Simulation summary

According to r2SCAN+rVV10 with HSE06 band edges, Co(0001) on La2SiO5(100) (X1 oxyorthosilicate structure) has a Schottky barrier height for electrons of 2.57 eV. According to r2SCAN+rVV10, bilayer BaSbSe2F (remark: this method failed a lab check: normal stiffness) has an interlayer normal stiffness of 37.9 GPa/nm. According to r2SCAN, Tm6Fe2Al in Immm (remark: 4f moments left out) has a magnetic moment of 0.28 μB/atom. At the r2SCAN level, ZrFe4Si2 in Pnnm shows a volume of 13.4 Å^3/atom. According to r2SCAN+rVV10, LaTe(100) (Fm-3m) on PbClF(001) (P4/nmm) (remark: this method failed a lab check: work of separation) has a work of separation per unit area of 0.438 J m⁻². At the r2SCAN+rVV10 with HSE06 band edges level, the CdSe(11-20) (P63mc)/Bi4O7(010) (P-1) heterojunction shows a valence-band edge of CdSe above that of Bi4O7 of 1.16 eV and a conduction-band edge of CdSe above that of Bi4O7 of 0.524 eV. According to r2SCAN+rVV10 with HSE06 band edges, a film of Mo3Al2C(100) (P4132) on HgCdTe2(001) (P-4m2) [zincblende (100)] (remark: this method failed a lab check: a barrier's change between two metals on one substrate) has a Schottky barrier height for electrons of -0.121 eV and a Schottky barrier height for holes of 0.554 eV. At the r2SCAN+rVV10 with HSE06 band edges level, a film of Ag(111) (Fm-3m) on MoTe2(0001) (P63/mmc) (remark: this method failed a lab check: a barrier's change between two metals on one substrate) shows a Schottky barrier height for electrons of 0.303 eV and a Schottky barrier height for holes of 0.905 eV. At the r2SCAN+rVV10 level, Ni(111)/HfO2(001) (baddeleyite type) shows an interfacial separation of 1.43 Å. At the r2SCAN+rVV10 level, the WTeS/SnSe2 vdW heterojunction shows an adhesion energy of 15.3 meV Å⁻², an interlayer spacing of 3.39 Å and an interface dipole barrier of 0.00150 eV. According to r2SCAN+rVV10, Li(110) (Im-3m) on Ni3C(01-12) (R-3c) has a work of separation per unit area of 2.63 J m⁻², a minimum atom–atom distance between film and substrate of 2.38 Å and a ΔΦ (Li relative to Ni3C) of -1.33 eV. At the r2SCAN+rVV10 with HSE06 band edges level, the MgAs4(100) (P41212)/BaTiO3(110) (P4mm) heterojunction shows a valence-band edge of MgAs4 above that of BaTiO3 of 2.77 eV and a conduction-band edge of MgAs4 above that of BaTiO3 of 0.893 eV. At the r2SCAN+rVV10 level, P63/mmc Ti3AlC2(0001) on R-3m Sb(0001) shows a work of separation per unit area of 2.01 J m⁻², a minimum atom–atom distance between film and substrate of 2.66 Å and a ΔΦ (Ti3AlC2 relative to Sb) of 0.343 eV. At the r2SCAN level, ScSi on Cd2SeTe(110) shows an interfacial energy γ of -0.520 J m⁻². At the r2SCAN+rVV10 level, Fm-3m Ag(111) on P-3m1 Pd3P2S8(0001) (remark: this method failed a lab check: work of separation) shows a work of separation per unit area of 0.238 J m⁻². At the r2SCAN+rVV10 level, rock-salt lead monotelluride shows a volume of 34.2 Å^3/atom. As measured, PbTe (Fm-3m) has a volume of 33.73 Å³/atom (diffraction). According to r2SCAN+rVV10, Pb(100) (Fm-3m) on HfZrO4(001) (P21) [ferroelectric hafnia (100)] (remark: this method failed a lab check: work of separation) has a work of separation per unit area of 0.466 J m⁻². At the r2SCAN+rVV10 with HSE06 band edges level, a film of LaH2(110) (Fm-3m) on Sb2Se3(100) (Pnma) (remark: this method failed a lab check: a barrier's change between two metals on one substrate) shows a Schottky barrier height for electrons of 0.989 eV and a Schottky barrier height for holes of 0.352 eV. According to HSE06, wurtzite-derived Zn2PN3 has a calculated band gap Eg of 4.23 eV. Experimentally, it has a band gap of 3.8 eV (powder, 295 K, diffuse reflectance). According to r2SCAN+rVV10, Mg2NiO3 in Immm has a weight gain in the first step of magnesium uptake of 4.7 %. At the r2SCAN with HSE06 band edges level, Mo3Ga on amorphous HfO2 (remark: a learned potential made the glass; doubtful) shows a Schottky barrier height for holes of 3.88 eV. At the r2SCAN+rVV10 with HSE06 band edges level, the HgCdTe2(100) (P-4m2) [zincblende (110)]/CuInSe2(110) (I-42d) heterojunction shows a valence-band edge of HgCdTe2 above that of CuInSe2 of -0.0188 eV and a conduction-band edge of HgCdTe2 above that of CuInSe2 of -0.328 eV. According to r2SCAN+rVV10 with HSE06 band edges, a film of PdAs2(100) (Pa-3) on PtGeSe(100) (Pca21), coincidence cell 2 (remark: this method failed a lab check: a barrier's change between two metals on one substrate) has a Schottky barrier height for electrons of 0.300 eV and a Schottky barrier height for holes of 0.597 eV. At the r2SCAN level, an AlPt electrode on a-Al2O3 (remark: a learned potential made the glass; this method failed a lab check: effective work function on HfO₂) shows a gate electrode EWF of 4.29 eV.